Sn8CoFe3 [P422] was studied in DFT-PBEsol (remark: not the ground state; doubtful: the cell isn't fully relaxed), where its B0 equals 104 GPa.

Rb2Ag2HfS4 [C222] was studied in DFT-PBEsol (remark: without LO-TO splitting), where its highest phonon wavenumber at q = 0 (without LO–TO splitting) equals 363 cm⁻¹.

V2CO [R3m] was studied in WC, where its density of electronic states g(E) within roughly 0.2 eV on either side of the Fermi level equals 0.663 states/eV per atom and its mean Fermi speed equals 3.192 10⁵ m/s.

A15 trivanadium silicide [Pm-3n] was studied in rMS-RPBEl, where its density of electronic states g(E) within roughly 0.2 eV on either side of the Fermi level equals 1.510 states/eV per atom.

InPd [P63/mmc] was studied in MS2 (remark: doubtful: it includes the strain energy of another functional's geometry), where its enthalpy of formation equals -0.4 eV/atom. In experiments on InPd (Pm-3m), the formation enthalpy is -122.8 kJ/mol (powder, 320 K, liquid-tin solution calorimetry).

CaTaNbO6 [Cm] was studied in r²SCAN+rVV10, where its atomic volume equals 14 Å^3/atom.

Within optB88-vdW, Pt2Nb [Immm] (+3% uniaxial strain along [010]) is found to have a density of electronic states g(E) within roughly 0.2 eV on either side of the Fermi level of 0.574 states/eV per atom, a mean Fermi speed of 6.144 10⁵ m/s, a strain energy Es of 8.482 meV/atom and a uniaxial stress (tension positive) of 5.798 GPa.

Within TASK, Sr2Sn [Fm-3m] is found to have a harmonic average of the effective mass of holes over crystal directions of 0.755 mₑ.

BeMgCsCl5 [P1] was studied in DFT-PBEsol, where its enthalpy of formation equals -1.8 eV/atom.

Within DFT-PBEsol, Al2AgLiS4 [I-4] (on the lattice of LiAgAl2Se4) (remark: without LO-TO splitting) is found to have a highest phonon wavenumber at q = 0 (without LO–TO splitting) of 373 cm⁻¹.

Within HISS, VNb2CN2 [I4/mmm] is found to have a theoretical band-gap energy of 0.0 eV.

Within MACE-MPA-0 (machine-learned potential), Au6As2O6SeS [R3] (on the lattice of Ag6As2O6SeS) (remark: without LO-TO splitting) is found to have a highest phonon wavenumber at q = 0 (without LO–TO splitting) of 898 cm⁻¹.

Within DFT-r2SCAN, Cu2LuLaO4 [P-3m1] is found to have a frequency of the lowest Γ-point optical mode (negative values denote imaginary frequencies) of 50.64 cm⁻¹.

SC16 gallium monoarsenide (+2.25% biaxial strain in the (111) plane, other dimensions held) was studied in GFN1-xTB (tight binding), where its frequency of the lowest Γ-point optical mode (negative values denote imaginary frequencies) equals 50.38 cm⁻¹.

Al3Ga2PAs4 [Imm2] (at 2 GPa) was studied in DFT-r2SCAN, where its atomic volume equals 22 Å^3/atom.

Within PET-MAD-S 1.6 (machine-learned potential), SnPb2GeP4 [I-4] is found to have an atomic volume of 26 Å^3/atom.

Within DFT-PBEsol, RbO2Cl [Cmcm] (+1.8% shear strain between [001] and [100]) is found to have a mean clamped-ion dielectric constant of 2.601 and a direction-averaged n(0) of 1.613.

Cd4SnS2Te3 [R3m] was studied in DFT-r2SCAN, where its enthalpy of formation equals -0.5 eV/atom.

Within vdW-DF3-opt1, TiCuAl [P63/mmc] is found to have an enthalpy of formation of -0.3 eV/atom.

Al3GaN3As [P3m1] (-0.8% biaxial strain in the (0001) plane) was studied in PET-OMAD-S (machine-learned potential), where its strain energy Es equals 1.092 meV/atom and its average in-plane normal stress (+ tensile, − compressive) equals -1.554 GPa.

Within WC, Ti2MoAl [P4/mmm] is found to have an atomic volume of 16 Å^3/atom.

BeCN2 [I-4m2] (+2% uniaxial strain along [001]) was studied in DFT-r2SCAN, where its a-axis lattice constant equals 2.952 Å, its length of lattice vector c equals 8.759 Å, its mass per unit volume equals 2.133 g/cm³, its mean nearest-neighbor separation equals 1.361 Å, its min. C–1NN distance equals 1.226 Å and its d_max from C to its first coordination shell equals 1.226 Å.

yttrium sesquioxide [P63/mmc] was studied in r²SCAN+D3(BJ), where its enthalpy of formation equals -3.8 eV/atom. Measurements on Y2O3 (C) find a formation enthalpy of -1905.3 kJ/mol (298 K).

Within DFT-r2SCAN, MoLuO4Br [P-1] (remark: without LO-TO splitting) is found to have a highest phonon wavenumber at q = 0 (without LO–TO splitting) of 959 cm⁻¹.

Within PET-MAD-S 1.6 (machine-learned potential), MgZnSe2 [R-3m] (+2% biaxial strain in the (0001) plane) is found to have a strain energy Es of 6.955 meV/atom and an average in-plane normal stress (+ tensile, − compressive) of 2.755 GPa.

Sr4Sb2O [I4mm] was studied in LC-ωPBE, where its theoretical minimum direct energy gap equals 5.982 eV.

Within MACE-MPA-0 (machine-learned potential), LuY2La3Sb3P3 [Cm] is found to have an atomic volume of 28 Å^3/atom.

Within SevenNet-0 (machine-learned potential), AgBa4 [Pm-3m] is found to have a frequency of the lowest Γ-point optical mode (negative values denote imaginary frequencies) of 23.35 cm⁻¹.

monocalcium gallate [P21/m] was studied in M05, where its theoretical minimum direct energy gap equals 6.037 eV.

GaAu2BaGe [I-4m2] (-1.5% biaxial strain in the (110) plane) was studied in rev-vdW-DF2, where its atomic volume equals 23 Å^3/atom.

Within vdW-DF-C09, Sc4Ba3O9 [R-3] is found to have a theoretical minimum direct energy gap of 3.653 eV.

GaZnRbBr6 [P312] was studied in DFT-PBEsol (remark: doubtful), where its harmonic average of the effective mass of holes over crystal directions equals 1.363 mₑ.